First-principles data

Task: estimate the hybrid DFT (HSE06) result for W$_{5}$Nb$_{2}$ (space group R$\bar{3}$m) ((0001) biaxial strain, ε = -0.5%).
Answer: volume 16.2 Å³/atom

Task: estimate the DFT (PBEsol) result for ordered Mg$_{0.5}$Cd$_{0.25}$Zn$_{0.25}$Te (space group Cm) (uniaxially strained by +0.75% along [010]).
Answer: volume 32.2 Å³/atom

Task: estimate the GAM result for ZrReSn2S8 (space group C2/m).
Answer: volume 24.1 Å³/atom

Task: estimate the BEEF-vdW result for Sn$_{2}$ZrS$_{6}$ (space group C2/m).
Answer: formation energy -0.80 eV/atom

Q: What does hybrid DFT (HSE06) give for GaAu (space group Pnma) (remark: doubtful: it relaxed to a cell whose proportions differ from the given one's by over 8%)?
A: The formation energy is -0.23 eV/atom.

Task: estimate the DFT (PBEsol) result for Ni$_{4}$LaGe (space group Cmmm).
Answer: bulk modulus 149 GPa

Q: What does PET-OMAD-S (machine-learned potential) give for Ga$_{2}$MgSc$_{3}$ (space group P4/mmm)?
A: The volume is 19.5 Å³/atom.

Q: What does PET-MAD-S 1.6 (machine-learned potential) give for SnZn$_{2}$AuBa (space group I4mm)?
A: The elastic constant C44 is 22.00 GPa, the Poisson's ratio (Hill average) is 0.337, the longitudinal speed of sound in a polycrystal is 3.248 km/s, the transverse speed of sound in a polycrystal is 1.610 km/s and the elastic Debye temperature is 185.7 K.

Task: estimate the hybrid DFT (HSE06) result for orthorhombic LaYO3 (space group Pnma) (+2.4% biaxial strain in the (001) plane).
Answer: calculated band gap 6.28 eV

Q: What does DFT (PBEsol) give for W3Si4 (space group I4/mmm)?
A: The elastic constant C33 is 501.0 GPa, the elastic constant C44 is 223.1 GPa, the Poisson's ratio (Hill average) is 0.193, the longitudinal speed of sound in a polycrystal is 6.576 km/s, the transverse speed of sound in a polycrystal is 4.055 km/s and the elastic Debye temperature is 557.0 K.

Task: estimate the MACE-MPA-0 (machine-learned potential) result for SnIrCa (space group P4/nmm).
Answer: elastic constant C44 19.33 GPa, Poisson's ratio (Hill average) 0.284, longitudinal speed of sound in a polycrystal 3.180 km/s, transverse speed of sound in a polycrystal 1.748 km/s and elastic Debye temperature 202.1 K

Q: What does PET-MAD-S 1.6 (machine-learned potential) give for ScCuBaSe$_{3}$ (space group P2$_{1}$/m)?
A: The formation energy is -1.73 eV/atom.

Task: estimate the DFT (PBEsol) result for CuAu$_{2}$Ta (space group P4mm).
Answer: volume 15.7 Å³/atom

Q: What does PBEsol+DMFT give for Mg2Cu3S4Te (space group R3m)?
A: The calculated band gap is 0.00 eV.

Q: What does DFT (r2SCAN) give for HfZrTi2Ta4Ge4 (space group Amm2) (at 4 GPa)?
A: The density of states within about 0.4 eV of the Fermi level is 0.498 states/eV per atom.

Measurements on Pt3Fe (Cu3Au type, Pm-3m) find an ordered moment of 3.3 μB (for Fe, atomically ordered, neutron diffraction).
Q: What does rVV10 give for Pt$_{3}$Fe (space group P4/mmm)?
A: The density of states within about 0.4 eV of the Fermi level is 1.067 states/eV per atom and the largest spin moment on one atom is 3.263 μB.

Experimentally, AlP (zincblende, F-43m) has a smallest direct gap of 3.62 eV (300 K, excitonic gap, photoluminescence).
Task: estimate the evGW@r2SCAN result for aluminum phosphide (space group P4$_{2}$/mnm).
Answer: calculated smallest direct gap 2.887 eV

Task: estimate the MS2 result for BaGa3In (space group I4mm).
Answer: formation energy -0.45 eV/atom

Task: estimate the PET-OMAD-S+D3(BJ) (machine-learned potential) result for ScLuTe$_{2}$BrCl (space group Pmm2).
Answer: lowest optical phonon at the zone centre (negative if imaginary) 34.48 cm⁻¹

Q: What does hybrid DFT (HSE06) give for ReZnO$_{3}$ (space group R$\bar{3}$)?
A: The calculated band gap is 1.25 eV.

Task: estimate the hybrid DFT (HSE06) result for YLa (space group P-3m1).
Answer: shear modulus (Hill average) 15.06 GPa, Young's modulus (Hill average) 38.96 GPa, elastic constant C11 54.06 GPa, elastic constant C12 24.14 GPa, elastic constant C13 17.55 GPa and elastic constant C33 56.23 GPa

Q: What does DFT (PBEsol) give for Zn$_{3}$Ca$_{2}$Sr (space group P4/mmm)?
A: The elastic constant C33 is 53.77 GPa, the elastic constant C44 is 26.38 GPa, the Drude plasma energy (mean over directions) is 5.005 eV, the Drude plasma energy (in the basal plane) is 5.274 eV, the Drude plasma energy (along c) is 4.416 eV and the resistivity times mean free path, ρλ (mean over directions) is 12.95 10⁻¹⁶ Ω m².

Q: What does BEEF-vdW give for Nb4Pt (space group Fmmm)?
A: The density of states within about 0.4 eV of the Fermi level is 1.079 states/eV per atom.

Measurements on AlAs (F-43m) find a smallest direct gap of 3.02 eV.
Q: What does GLLB-SC give for aluminum arsenide (space group P4$_{2}$/mnm)?
A: The calculated smallest direct gap is 2.769 eV.

Q: What does r2SCAN+rVV10 give for FeNaO$_{6}$Cl (space group P312)?
A: The largest spin moment on one atom is 1.673 μB.

Q: What does rVV10 give for SnTeHBr (space group R3m)?
A: The volume is 24.4 Å³/atom.

Task: estimate the optB86b-vdW result for InSbS$_{3}$ (space group Cmc2$_{1}$).
Answer: formation energy -0.51 eV/atom

Q: What does PET-MAD-S 1.6 (machine-learned potential) give for ZnInF$_{3}$ (space group Pm$\bar{3}$m)?
A: The shear modulus (Hill average) is 29.08 GPa, the Young's modulus (Hill average) is 78.37 GPa, the elastic constant C11 is 123.7 GPa, the elastic constant C12 is 66.71 GPa, the elastic constant C44 is 29.45 GPa and the Poisson's ratio (Hill average) is 0.348.

Experimentally, unstrained Cd0.5Zn0.5Se (alloy, F-43m) has a band gap of 2.1 eV (experimental value quoted from Adachi's 2009 compilation).
Task: estimate the GLLB-SC result for ordered Cd$_{0.5}$Zn$_{0.5}$Se (space group R3m) ((0001) biaxial strain, ε = -2%).
Answer: calculated smallest direct gap 1.446 eV

Task: estimate the DFT (PBEsol) result for Ta$_{2}$CAs (space group R3m).
Answer: calculated band gap 0.00 eV

Task: estimate the DFT (r2SCAN) result for SnGeSi (space group C2/m) ((100) biaxial strain, ε = -1.6%).
Answer: energy relative to the unstrained cell 6.196 meV/atom and mean in-plane stress, positive in tension -2.478 GPa

Q: What does vdW-DF-cx give for chalcopyrite magnesium silicon phosphide (space group I$\bar{4}$2d)?
A: The formation energy is -0.41 eV/atom.